Simulation summary

SevenNet-0 (machine-learned potential) predicts that cubic HfZrMo2 in No. 225 has an elastic constant C11 of 201.7 GPa, an elastic constant C12 of 125.6 GPa and an elastic constant C44 of -6.11 GPa. TM predicts that monoclinic Cd3HgF8 in No. 6 has a volume of 12 A^3/atom. r2SCAN gives Zr3PtRh2Zn3 in P-62m (remark: without LO-TO splitting) an ω_max(Γ) of 215 cm^-1. HSE06 predicts that CsRbS2 in Imm2 has a volume of 41 A^3/atom. PBEsol predicts that orthorhombic RbAuO2 in No. 63 has a volume of 22 A^3/atom. As measured, it has a volume of 20.89 Å³/atom (diffraction). rVV10 gives orthorhombic CuSe in No. 59 a near-Fermi-level density of states (DOS, window half-width ≈ 0.2 eV) of 0.510 states/eV per atom. rVV10 gives LiSbS2 in Pnma a Hill shear modulus of 14.47 GPa, an E_Hill of 37.98 GPa, a Poisson's ratio (Voigt–Reuss–Hill average) of 0.312, a longitudinal wave speed cL in a polycrystal of 3.885 km s⁻¹ and a polycrystalline transverse sound velocity of 2.030 km s⁻¹. r2SCAN gives trigonal AlInWO6 in No. 149 an enthalpy of formation of -2.4 eV atom⁻¹. r2SCAN predicts that orthorhombic SrZnO2 in No. 63 has an effective mass of electrons of 0.33 mₑ. LDA predicts that rhombohedral ZnSi in No. 166 (constrained to the ZnAl lattice) (remark: doubtful) has a mean Fermi speed of 11.05 10⁵ m/s. r2SCAN gives tetragonal Y8Si5C in No. 82 an enthalpy of formation of -0.7 eV atom⁻¹. PBEsol predicts that Cu2SnSSe2 in Cmc21 has an enthalpy of formation of -0.3 eV atom⁻¹.